First-principles data

Ta2AsP (space group Imm2)
functional: DFT (PBE)
mean atomic volume: 16.8 Å³/atom

IrNiGeSi (space group Pmc21)
functional: DFT (PBEsol)
mean atomic volume: 13.6 Å³/atom

ZnY2Se4 (space group I-42m)
functional: DFT (PBE)
mean atomic volume: 28.1 Å³/atom

Pb2BiVO6 (space group P4/mmm), under 6 GPa pressure
functional: PET-OMat-S (machine-learned potential)
remark: not the ground state
mean atomic volume: 14.1 Å³/atom
observed: Pb2BiVO6 (Pc) at ambient pressure: volume 16.36 Å³/atom (diffraction)

In4P2AsSb (space group P-4m2), +1.5% biaxial strain in the (001) plane
functional: PBE+D3(BJ)
mean atomic volume: 29.2 Å³/atom

alpha-BiFeO3, uniaxial [0001] strain of +2%
functional: r2SCAN meta-GGA
remark: not the ground state
mean atomic volume: 12.8 Å³/atom
observed: unstrained BiFeO3 (R3c): volume 12.36 Å³/atom (296 K, diffraction)

Hf4Ni7Ge6 (space group Im-3m)
functional: DFT (PBE)
mean atomic volume: 14.6 Å³/atom

VTiCN (space group R3m), uniaxial [1-100] strain of +2%
functional: GFN1-xTB (tight binding)
mean atomic volume: 8.8 Å³/atom

AlBN2 (space group P3m1), +3% biaxial strain parallel to (0001)
functional: DFT (PBEsol)
mean atomic volume: 8.6 Å³/atom

B1 KF, under 12 GPa pressure
functional: MS2
mean atomic volume: 15.3 Å³/atom
observed: KF (Fm-3m) at ambient pressure: volume 19.11 Å³/atom (diffraction)

AuCuSn2 (space group P-3m1), uniaxial [0001] strain of -3%
functional: PET-OMAD-S (machine-learned potential)
mean atomic volume: 20.1 Å³/atom

trigonal Te
functional: DFT (PBEsol)
mean atomic volume: 31.7 Å³/atom
observed: volume 33.94 Å³/atom (diffraction)

BaAu2 (space group P6/mmm)
functional: DFT (PBEsol)
mean atomic volume: 26.9 Å³/atom
observed: volume 27.44 Å³/atom (diffraction)

ordered In0.25Ga0.75N (space group P3m1), +0.5% biaxial strain parallel to (0001)
functional: GFN1-xTB (tight binding)
mean atomic volume: 14.0 Å³/atom

C11b Cr2Al, uniaxial [110] strain of +2%
functional: RPBE
mean atomic volume: 13.0 Å³/atom

TmNiAl4 (space group Cmcm)
functional: DFT (PBE)
mean atomic volume: 17.0 Å³/atom

ZrTiGeSi3 (space group C2), -2% biaxial strain parallel to (001)
functional: DFT (PBE)
mean atomic volume: 15.4 Å³/atom

NiCuAl (space group P3m1), +3.6% biaxial strain in the (10-10) plane
functional: DFT (PBEsol)
mean atomic volume: 12.5 Å³/atom

YSc2GaN4 (space group Cm), at 12 GPa
functional: DFT (PBEsol)
mean atomic volume: 11.0 Å³/atom

Cd2Zn6S5Se3 (space group P3m1)
functional: MACE-MPA-0 (machine-learned potential)
mean atomic volume: 22.9 Å³/atom

Cd3HgS2Se2 (space group Pmm2)
functional: Stillinger-Weber (force field)
mean atomic volume: 26.3 Å³/atom

Nb3Mo5N8 (space group Cm)
functional: PET-MAD-S 1.6 (machine-learned potential)
mean atomic volume: 10.4 Å³/atom

ordered Ge0.1Si0.9 (space group I-4)
functional: GFN1-xTB (tight binding)
mean atomic volume: 22.2 Å³/atom

MgSnN2 (space group R3m)
functional: PW91
mean atomic volume: 14.8 Å³/atom